{"formula": "W2Se3Te", "case": "ultrathin sheet, uniaxial ΔL/L0 = +1.5% along the in-plane direction orthogonal to a shortest lattice vector", "xc": "PBE0@PBE", "remark": "doubtful", "E_vac − E_CBM [eV]": 3.29}
{"formula": "NaLaZr2O6", "sg": "Cm", "xc": "DFT-PBEsol", "formation energy from the elements [eV per atom]": -3.22}
{"formula": "tetragonal TiVO4", "sg": "I-4m2", "case": "uniaxial strain ∥ [001]: -1.2%", "xc": "DFT-PBE", "net spin moment [Bohr magnetons per atom]": 0.16}
{"formula": "cubic Cs3Sb", "xc": "DFT-PBEsol", "electron band mass [mₑ]": 0.16}
{"formula": "W3MoSe8", "sg": "P-6m2", "case": "+1% uniaxial strain along [11-20]", "xc": "rev-vdW-DF2", "length of lattice vector c [Å]": 26.10, "ρ_calc [g/cm³]": 8.548, "mean nearest-neighbour distance [Å]": 2.542, "minimum first-shell distance around W [Å]": 2.543, "maximum first-shell bond length around tungsten [Å]": 2.551, "mean lateral strain ε_lat [%]": -0.192}
{"formula": "trigonal In4TeSeS2", "sg": "P3m1", "xc": "PBE+D3(BJ)", "formation energy from the elements [eV per atom]": -0.46}
{"formula": "rhombohedral YGa4N5", "sg": "R-3m", "xc": "DFT-PBEsol", "electron band mass [mₑ]": 0.25}
{"formula": "trigonal Mo2Se3Te", "sg": "P3m1", "case": "24% unlike-species pairs, P3m1 ordering", "xc": "PET-OMat-S+D3(BJ) (machine-learned potential)", "volume [Å^3/atom]": 20.8}
{"formula": "hexagonal MgIn", "sg": "P-6m2", "xc": "CHGNet 0.3.0 (machine-learned potential)", "lowest optical phonon frequency at Γ (imaginary shown as negative) [1/cm]": 60.16}
{"formula": "cubic ZrRh", "sg": "Pm-3m", "case": "pressure: 4 GPa", "xc": "DFT-PBE", "volume [Å^3/atom]": 17.5, "experiment": "ZrRh (Pm-3m) at ambient pressure: volume = 17.24 Å³/atom (diffraction)"}
{"formula": "CaBi2", "sg": "Cmcm", "xc": "WC", "remark": "doubtful", "mean density of states in a window of roughly ±0.2 eV centred on EF [states/eV per atom]": 0.401}
{"formula": "rhombohedral Hf3Si3N8", "sg": "R-3m", "xc": "PET-OMAD-S (machine-learned potential)", "G_Hill [GPa]": 145.5, "Hill-averaged Young's modulus [GPa]": 364.2, "single-crystal elastic constant C11 [GPa]": 448.2, "single-crystal elastic constant C12 [GPa]": 145.1, "single-crystal elastic constant C13 [GPa]": 126.0, "single-crystal elastic constant C33 [GPa]": 509.8}